## ordered W0.75Mo0.25Mn2 (space group P3m1)
r2SCAN results
lattice constant a: 4.677 Å
lattice constant c: 7.693 Å
density: 12.38 g/cm³
mean distance to the nearest neighbour: 2.439 Å

## Zr3NbAl2C2 (space group P3m1)
r2SCAN results
lattice constant a: 3.258 Å
lattice constant c: 14.42 Å
density: 5.569 g/cm³
mean distance to the nearest neighbour: 2.439 Å
shortest distance from C to its first shell of neighbours: 2.220 Å
longest distance from C to its first shell of neighbours: 2.293 Å

## Mg2C3 (space group Pnnm), at 6 GPa
HSE06 results
lattice constant a: 5.206 Å
lattice constant b: 6.270 Å
lattice constant c: 3.623 Å
density: 2.377 g/cm³
mean distance to the nearest neighbour: 1.650 Å
shortest distance from C to its first shell of neighbours: 1.314 Å
measured: Mg2C3 (Pnnm): a = 5.279 Å (powder X-ray diffraction, on the paper's own axes); Mg2C3 (Pnnm) at ambient pressure: density 2.21 g/cm³ (X-ray density)

## NbCo3 (space group I4/mmm)
PBEsol results
lattice constant a: 3.595 Å
lattice constant c: 7.243 Å
density: 9.570 g/cm³
mean distance to the nearest neighbour: 2.542 Å
shortest distance from Nb to its first shell of neighbours: 2.542 Å
longest distance from Nb to its first shell of neighbours: 2.551 Å

## C10H6Cl2N2O4 (space group P-1), +1% (001) biaxial strain
r2SCAN+D3(BJ) results
lattice constant a: 4.770 Å
lattice constant b: 5.905 Å
lattice constant c: 10.38 Å
density: 1.718 g/cm³
mean distance to the nearest neighbour: 1.213 Å
shortest distance from Cl to its first shell of neighbours: 1.723 Å
measured: C10H6Cl2N2O4 (P-1): a = 4.782, b = 5.826, c = 10.702 Å (single crystal, 150 K, single-crystal X-ray diffraction, on the paper's own axes)

## Ca2NbN3 (space group C2/c)
r2SCAN results
lattice constant a: 5.915 Å
lattice constant b: 10.64 Å
lattice constant c: 12.03 Å
density: 3.781 g/cm³
mean distance to the nearest neighbour: 2.074 Å
β of the conventional cell: 94.11 °

## LaTi2B2 (space group I4/mmm)
r2SCAN results
lattice constant a: 3.935 Å
lattice constant c: 11.12 Å
density: 4.941 g/cm³
mean distance to the nearest neighbour: 2.473 Å

## In3Ga4BSb8 (space group P3m1), -1.2% uniaxial deformation along [11-20]
r2SCAN results
lattice constant a: 4.362 Å
lattice constant c: 29.06 Å
density: 5.624 g/cm³
mean distance to the nearest neighbour: 2.632 Å
shortest distance from Sb to its first shell of neighbours: 2.320 Å
longest distance from Sb to its first shell of neighbours: 2.827 Å

## C6H10Br2HgN2S4 (space group P-1), at 6 GPa
HSE06+D3 results
lattice constant a: 6.877 Å
lattice constant b: 8.383 Å
lattice constant c: 10.20 Å
density: 3.575 g/cm³
mean distance to the nearest neighbour: 1.333 Å
shortest distance from H to its first shell of neighbours: 1.021 Å
measured: C6H10Br2HgN2S4 (P-1): a = 7.623, b = 8.951, c = 10.914 Å (293 K, X-ray diffraction, on the paper's own axes)

## Ni3Fe (space group Pmmn), -1% (001) biaxial strain
PBEsol results
lattice constant a: 3.957 Å
lattice constant b: 4.889 Å
lattice constant c: 4.325 Å
density: 9.205 g/cm³
mean distance to the nearest neighbour: 2.433 Å
shortest distance from Ni to its first shell of neighbours: 2.430 Å

## ScZrBi (space group I4/mmm)
r2SCAN results
lattice constant a: 4.242 Å
lattice constant c: 16.21 Å
density: 7.862 g/cm³
mean distance to the nearest neighbour: 3.009 Å
shortest distance from Bi to its first shell of neighbours: 3.013 Å
longest distance from Bi to its first shell of neighbours: 3.142 Å

## Ru2Cu7Al3 (space group I-4m2)
r2SCAN results
lattice constant a: 3.686 Å
lattice constant c: 22.03 Å
density: 8.077 g/cm³
mean distance to the nearest neighbour: 2.563 Å
shortest distance from Cu to its first shell of neighbours: 2.534 Å
longest distance from Cu to its first shell of neighbours: 2.678 Å

## MnB (space group I41/amd), at 10 GPa
r2SCAN results
lattice constant a: 2.925 Å
lattice constant c: 15.15 Å
density: 6.740 g/cm³
mean distance to the nearest neighbour: 1.971 Å
mean distance from the Mn site to its 7 nearest neighbours: 2.160 Å
measured: MnB (Pnma) at ambient pressure: density 6.2 g/cm³ (288 K)

## ZrSnS4 (space group P-4m2), -1% uniaxial deformation along [001]
HSE06 results
lattice constant a: 7.380 Å
lattice constant c: 10.39 Å
density: 3.969 g/cm³
mean distance to the nearest neighbour: 2.551 Å
shortest distance from S to its first shell of neighbours: 2.540 Å
longest distance from S to its first shell of neighbours: 2.613 Å

## TaNiGa (space group F-43m)
r2SCAN results
lattice constant a: 5.699 Å
density: 11.10 g/cm³
mean distance to the nearest neighbour: 2.468 Å
shortest distance from Ni to another atom: 2.468 Å

## ordered Ga0.5Al0.5P (space group P3m1), -1% (0001) biaxial strain
PBEsol results
lattice constant a: 3.808 Å
lattice constant c: 6.363 Å
density: 3.298 g/cm³
mean distance to the nearest neighbour: 2.344 Å
shortest distance from Ga to its first shell of neighbours: 2.344 Å
longest distance from Ga to its first shell of neighbours: 2.359 Å

## Sr2Zr3O8 (space group C2/m)
HSE06 results
lattice constant a: 11.85 Å
lattice constant b: 6.561 Å
lattice constant c: 5.481 Å
density: 4.809 g/cm³
mean distance to the nearest neighbour: 2.133 Å
β of the conventional cell: 110.8 °

## MoIrCo5Al (space group Amm2), -1% (100) biaxial strain
r2SCAN results
lattice constant a: 4.128 Å
lattice constant b: 5.053 Å
lattice constant c: 8.800 Å
density: 11.04 g/cm³
mean distance to the nearest neighbour: 2.455 Å
shortest distance from Mo to its first shell of neighbours: 2.436 Å

## CoNiV2Sb4 (space group P-3m1)
r2SCAN results
lattice constant a: 3.753 Å
lattice constant c: 11.93 Å
density: 8.060 g/cm³
mean distance to the nearest neighbour: 2.585 Å
shortest distance from Ni to its first shell of neighbours: 2.564 Å
longest distance from Ni to its first shell of neighbours: 2.564 Å

## MgHg2Be2Se5 (space group I-4m2)
HSE06 results
lattice constant a: 3.974 Å
lattice constant c: 29.59 Å
density: 5.959 g/cm³
mean distance to the nearest neighbour: 2.438 Å

## La2TiGeO7 (space group Cmc21)
r2SCAN results
lattice constant a: 3.911 Å
lattice constant b: 25.40 Å
lattice constant c: 5.494 Å
density: 6.210 g/cm³
mean distance to the nearest neighbour: 1.977 Å
shortest distance from Ge to its first shell of neighbours: 1.800 Å

## ordered In0.2Al0.8Sb (space group Imm2)
r2SCAN results
lattice constant a: 4.418 Å
lattice constant b: 22.10 Å
lattice constant c: 6.248 Å
density: 4.528 g/cm³
mean distance to the nearest neighbour: 2.685 Å

## Ba2Rh2Zn (space group R-3m)
r2SCAN results
lattice constant a: 4.512 Å
lattice constant c: 28.25 Å
density: 5.460 g/cm³
mean distance to the nearest neighbour: 2.668 Å
shortest distance from Rh to another atom: 2.612 Å

## Pd5AuAgIn5 (space group Cm), +0.5% biaxial strain in the (100) plane
r2SCAN results
lattice constant a: 9.598 Å
lattice constant b: 5.673 Å
lattice constant c: 9.116 Å
density: 9.442 g/cm³
mean distance to the nearest neighbour: 2.761 Å
shortest distance from Pd to its first shell of neighbours: 2.736 Å

## LaPt2Al2 (space group P4/nmm)
PBEsol results
lattice constant a: 4.316 Å
lattice constant c: 10.25 Å
density: 10.14 g/cm³
mean distance to the nearest neighbour: 2.662 Å

## TaAg8 (space group I4/mmm), +1.6% (001) biaxial strain
PBEsol results
lattice constant a: 8.967 Å
lattice constant c: 3.771 Å
density: 11.43 g/cm³
mean distance to the nearest neighbour: 2.818 Å
shortest distance from Ag to its first shell of neighbours: 2.811 Å
longest distance from Ag to its first shell of neighbours: 3.014 Å

## LaRu2GeSi (space group I4mm), +2.25% biaxial strain in the (001) plane
r2SCAN results
lattice constant a: 4.362 Å
lattice constant c: 9.884 Å
density: 7.802 g/cm³
mean distance to the nearest neighbour: 2.586 Å
shortest distance from Ru to its first shell of neighbours: 2.398 Å
longest distance from Ru to its first shell of neighbours: 2.472 Å

## Ag4Co3IrTe8 (space group R-3m), -3% biaxial strain in the (0001) plane
r2SCAN results
lattice constant a: 7.495 Å
lattice constant c: 24.21 Å
density: 7.703 g/cm³
mean distance to the nearest neighbour: 2.575 Å
shortest distance from Ag to its first shell of neighbours: 2.671 Å
longest distance from Ag to its first shell of neighbours: 2.691 Å

## Sb8S9 (space group R-3m)
r2SCAN+D3(BJ) results
lattice constant a: 3.926 Å
lattice constant c: 96.11 Å
density: 4.903 g/cm³
mean distance to the nearest neighbour: 2.723 Å
shortest distance from S to its first shell of neighbours: 2.658 Å
longest distance from S to its first shell of neighbours: 2.893 Å

## Hf2ZrVN4 (space group Pmmm), at 6 GPa
r2SCAN results
lattice constant a: 3.172 Å
lattice constant b: 4.454 Å
lattice constant c: 6.244 Å
density: 10.45 g/cm³
mean distance to the nearest neighbour: 2.202 Å
shortest distance from V to its first shell of neighbours: 2.190 Å

## Fe2Si (space group P-3m1)
PBEsol results
lattice constant a: 3.885 Å
lattice constant c: 4.777 Å
density: 7.435 g/cm³
mean distance to the nearest neighbour: 2.360 Å
measured: a = 3.978, c = 5.069 Å (single crystal, single-crystal X-ray diffraction); Fe2Si (phase not stated): density 7 g/cm³

## Y3SiN (space group Cmcm), +0.5% (001) biaxial strain
r2SCAN results
lattice constant a: 3.736 Å
lattice constant b: 12.25 Å
lattice constant c: 9.241 Å
density: 4.850 g/cm³
mean distance to the nearest neighbour: 2.549 Å
shortest distance from Y to its first shell of neighbours: 2.420 Å